Calculated properties

Calculations on dhcp Pd in P63/mmc (+0.8% uniaxial strain along [11-20]) with LAK yield a mean atomic volume of 16 A^3/atom. In the lab, unstrained Pd (Fm-3m) shows a volume of 14.75 Å³/atom (diffraction). With PBEsol, we obtain for trigonal BrCsO6Pd in #149 a mean atomic volume of 16 A^3/atom.